First-principles data

(111) VRh3 surface (Pm-3m, no. 221), 6.5 Å film; DFT (PBEsol); density of states within about 0.2 eV of the Fermi level 1.114 states/eV per atom
(100) YCoSi surface (P4/nmm, no. 129), 9.8 Å film; r2SCAN+rVV10; surface energy 1.9 J/m²
(110) Ir3PtGa4 surface (P4/mmm, no. 123), 4.1 Å film; HSE06 hybrid DFT (remark: doubtful: it includes the strain energy of another functional's geometry); surface energy 1.9 J/m²
(100) Ca4Sb2N surface (I4/mmm, no. 139), 11.8 Å film; r2SCAN meta-GGA; mean distance to the nearest neighbour 2.647 Å; distance between the film's outermost nuclei 9.595 Å; shortest distance between two atoms 2.343 Å
Ag2CuVTe4 (P-42m); PBEsol+DMFT; largest lasting moment of a d shell in the paramagnet 0.106 μB; largest instantaneous moment of a d shell 1.864 μB
VMoO5 (P4/n), F substituting for O (1-fold site), 10% F; r2SCAN+D3(BJ); net spin moment of the cell 3 μB; largest spin moment on one atom 1.590 μB
Li2PtBr6 (P-31m, no. 162); r2SCAN+rVV10 (remark: doubtful: it includes the strain energy of another functional's geometry); formation energy -1.2 eV per atom
Ba2ZnN2 (I4/mmm), neutral O interstitial, 25-atom cell, from the pure elements; r2SCAN meta-GGA; formation energy -1.6 eV
Ni6CuAl5 (C2/m, no. 12), gallium dopant on a nickel site (next to 7 Al, 1 Cu and 6 Ni), 1 in 12; r2SCAN meta-GGA (remark: doubtful); substitution energy 1.3 eV
CsCuAs (P-1, no. 2); HSE06 hybrid DFT; calculated band gap 0.0 eV
Hf2NbAg (P4/mmm), neutral Nb vacancy, 32-atom cell; r2SCAN meta-GGA; density of states within about 0.4 eV of the Fermi level 0.989 states/eV per atom
(010) Ag2CrGaF8 surface (Cmmm, no. 65), 3.8 Å film; DFT (PBEsol); ionization energy 6.0 eV
Au5Ag4Zn (P4/mmm); HSE06 hybrid DFT (remark: doubtful: it includes the strain energy of another functional's geometry); formation energy -0.1 eV per atom
GaSe (Amm2); rev-vdW-DF2; volume 25 Å³ per atom; vs measured: GaSe (P63/mmc): volume 24.24 Å³/atom (diffraction)
Pd5Si (Cmcm), neutral Si vacancy, 36-atom cell, Si-rich; TM (remark: doubtful: it includes the strain energy of another functional's geometry); formation energy 3.0 eV
(101) LaCr2P2 surface (I4/mmm, no. 139), 7.1 Å film; rev-vdW-DF2; magnetic moment 0.5 μB per atom